- SnGe₄Se₄Te (R3m): r2SCAN+rVV10 atomic volume 24.6 A^3/atom
- MgIn₂AlSn₂ (Ibam): PET-OMat-S (machine-learned potential) Voigt–Reuss–Hill shear modulus 7.62 GPa, polycrystalline Young's modulus (Hill) 21.46 GPa, Voigt-Reuss-Hill Poisson ratio ν_VRH 0.408, polycrystalline longitudinal sound velocity 2.999 km/s, transverse acoustic velocity vT in polycrystalline form 1.184 km/s, Debye temperature (elastic) 134.2 K
- Cr₂Fe (P3̄m1): AM05 (remark: doubtful: it includes the strain energy of another functional's geometry) E − E(Fmmm) 52.46 meV atom⁻¹
- CaIn₂Se₄ (P4̄2m): B3LYP calculated lowest direct band-gap energy E_dir 2.289 eV
- Zn₃CdIr₄Rh₄Al₄ (P4̄3m): SOGGA atomic volume 13.5 A^3/atom
- TaRhCoZn (F-43m): r2SCAN net magnetic moment μ 0.25 Bohr magnetons per atom
- V₇Ir (Im3̄m): r2SCAN formation energy from the elements -0.30 eV/atom
- GeAs₄S₇ (P3̄m1): HSE06 calculated band gap 0.88 eV
- N₂Se₃O₂ (C2/c): vdW-DF2 (remark: doubtful) density of states N(E) averaged over approximately EF ± 0.4 eV 0.123 states/eV per atom
- BaVMnP₂ (I4̄m2), (001) plane strained biaxially by -2.25%: r2SCAN (remark: doubtful) calculated band gap 0.00 eV
- V₃Mo₂Cr₄ (P3̄m1), at p = 15 GPa: r2SCAN density of states N(E) averaged over approximately EF ± 0.2 eV 0.512 states/eV per atom
- SrIn (R-3m), started as CuPt type: PET-OMAD-S (machine-learned potential) single-crystal elastic constant C11 34.04 GPa, single-crystal elastic constant C12 14.72 GPa, single-crystal elastic constant C13 17.68 GPa, single-crystal elastic constant C33 63.24 GPa, single-crystal elastic constant C44 19.51 GPa, E − E(R3̄m) 141.8 meV atom⁻¹
- Pd₈AuGe₂ (C2/m), (001) plane strained biaxially by +1.5%: MACE-MPA-0 (machine-learned potential) strain energy 3.492 meV atom⁻¹, direction-averaged in-plane stress σip (positive for tension) 2.342 GPa
- Mo2Cu3 (P4/nmm): MS-PBEl density of states N(E) averaged over approximately EF ± 0.2 eV 0.630 states/eV per atom
- Fe₆ZnGe (P4/mmm): HSE06 (remark: doubtful: it relaxed to a cell whose proportions differ from the given one's by over 8%) atomic volume 12.9 A^3/atom
- LiHfCoGe (F4̄3m), lattice fixed to that of LiHfIrGe: PBEsol Voigt–Reuss–Hill shear modulus 55.13 GPa, polycrystalline Young's modulus (Hill) 135.5 GPa, single-crystal elastic constant C11 141.7 GPa, single-crystal elastic constant C12 54.03 GPa, single-crystal elastic constant C44 64.26 GPa
- AlBiO₃ (C2/m): r2SCAN lattice parameter a 9.663 Å, unit cell dimension b 3.869 Å, unit-cell parameter c 6.582 Å, mass per unit volume 7.766 g/cc, mean nearest-neighbour (NN) spacing 1.938 Å, lattice angle β of the conventional cell 99.21 degrees; vs experiment: AlBiO3 (perovskite, R3c): density = 8.201 g/cm³ (from unit-cell volume)
- W₂Co₃PtNi₂ (Pmm2), +1.5% [001] uniaxial strain: r2SCAN+SOC density of states N(E) averaged over approximately EF ± 0.2 eV 0.737 states/eV per atom
- Bi₅SbS₄Te₅ (P3m1): r2SCAN+D3(BJ) calculated lowest direct band-gap energy E_dir 0.352 eV
- Hf₅Se₄ (I4/m): SevenNet-0 (machine-learned potential) Voigt–Reuss–Hill shear modulus 18.91 GPa, polycrystalline Young's modulus (Hill) 52.38 GPa, single-crystal elastic constant C11 87.31 GPa, single-crystal elastic constant C12 76.17 GPa, single-crystal elastic constant C13 57.93 GPa, single-crystal elastic constant C33 130.3 GPa
- Ga₂Si₂O₇ (C2/m): GLLB-SC (remark: doubtful: the differences between the cells may be largely numerical noise or rounding) direction-averaged hole mass mh (harmonic mean) 1.662 m_0
- Fe₂CoPd (Cmmm), (001) plane strained biaxially by +1.5%: PET-OMat-S (machine-learned potential) atomic volume 12.9 A^3/atom
- BaAg₂SiSe₂Te₂ (Fmm2), ε = +3% along [001], all other strain components zero: HSE06 calculated lowest direct band-gap energy E_dir 1.618 eV, strain energy 2.699 meV atom⁻¹, stress along the uniaxial loading direction (positive for tension) 1.008 GPa
- N (R3̄c), shear strain of +1.2% between the [11̄00] and [112̄0] directions: DD-RSH-CAM calculated band gap 14.95 eV; vs experiment: N2 (Pa-3): optical gap = 8.5 eV (film, 6 K, VUV absorption)